Calculated properties

1. pyrite-type RhSe2 [Pa-3]: r²SCAN+D3 E_form -0.48 eV atom⁻¹
2. tetragonal Re3TcGa2Al2Si4 [P4mm]: DFT (r2SCAN) modulus of elasticity in shear 173 GPa, modulus of elasticity in tension 411 GPa
3. tetragonal Ba3HfTi2N6 [P4/nmm]: DFT (r2SCAN) E_form -1.53 eV atom⁻¹
4. MnP-type IrSi [Pnma], (011) surface: r²SCAN+rVV10 work function φ 4.86 eV [experiment: IrSi (Pnma): work function 5.08 eV (photoemission in UHV)]
5. FeVO3 [R-3]: r²SCAN+U site magnetic moment (max.) 3.87 μB, magnetic polarization J 0.69 T, lowest energy among non-FM spin configurations, referenced to FM -182 meV per magnetic atom [experiment: FeVO3 (phase not stated): saturation moment per atom 0.03 μB (4.2 K, at 11 kG, weak net moment, vibrating coil magnetometer)]
6. tetragonal Ba3TiO5 [I4/mcm], (100) surface: DFT (r2SCAN) ionization potential (IP) 2.60 eV
7. triclinic CuInAsO3I [P-1]: hybrid DFT (HSE06) calculated energy band gap 2.19 eV
8. tetragonal Li2Mg12InGaS16 [P4/mmm], start: r²SCAN: GW (G0W0@r²SCAN) calculated energy band gap 3.35 eV
9. Na3Mg2NbO6 [Fddd]: G0W0 with spin-orbit coupling calculated energy band gap 6.39 eV
10. hexagonal HfTaN2 [P6_3/mmc]: DFT (r2SCAN) K0 316 GPa
11. orthorhombic AgNb2Se4 [Cmcm]: DFT (r2SCAN) density 6.29 g cm⁻³, formation energy ΔEcp relative to the most competing phases 19 meV atom⁻¹, E_coh per atom 4.54 eV atom⁻¹
12. orthorhombic W8MnAl [Cmmm]: DFT (r2SCAN) density 16.62 g cm⁻³, formation energy ΔEcp relative to the most competing phases 70 meV atom⁻¹, E_coh per atom 7.05 eV atom⁻¹, N(EF) 0.34 per eV per atom
13. InBO3 [Cmcm]: r²SCAN+rVV10 density 5.31 g cm⁻³, E_coh per atom 5.78 eV atom⁻¹
14. NdErNi [Cmcm]: DFT (r2SCAN) atomic volume 24.6 Å3/atom
15. trigonal Ba2MnNi2 [P-3m1], (0001) surface: r²SCAN+rVV10 work function φ 2.65 eV
16. trigonal Mn3Ru6Sn2Sb [P-3m1], (11-20) surface: RPBE ΔE_N (RPBE) -0.61 eV, ΔE_O (RPBE) -0.15 eV, RPBE adsorption energy of N relative to that of O -0.46 eV
17. monoclinic ordered Sn0.75Ge1.25S3 [P2_1]: DFT (r2SCAN) K0 13 GPa
18. orthorhombic Ba2SiO4, (001) surface: DFT (r2SCAN) r2SCAN-calculated energy of nondissociative adsorption of H2 -0.10 eV
19. orthorhombic Cs3ZrNbAs4 [P2_12_12_1]: DFT (r2SCAN) K0 15 GPa
20. MgO2 [Pa-3]: r²SCAN+rVV10 density 3.34 g cm⁻³, formation energy ΔEcp relative to the most competing phases 109 meV atom⁻¹, E_coh per atom 4.44 eV atom⁻¹ [experiment: density 3.3 g/cm³, cohesive energy 4.388 eV per atom (single crystal, atomization enthalpy at 298.15 K)]
21. hexagonal La2AgPO2 [P6_3/mmc]: DFT (r2SCAN) density 6.49 g cm⁻³, formation energy ΔEcp relative to the most competing phases 23 meV atom⁻¹, E_coh per atom 5.76 eV atom⁻¹
22. rock-salt YN [Fm-3m]: r²SCAN+rVV10 K0 173 GPa
23. triclinic K2SnS3 [P-1]: DFT-PBEsol E_form -0.93 eV atom⁻¹
24. hexagonal Na3NiAu2Bi3 [P-62m]: DFT (r2SCAN) atomic volume 23.1 Å3/atom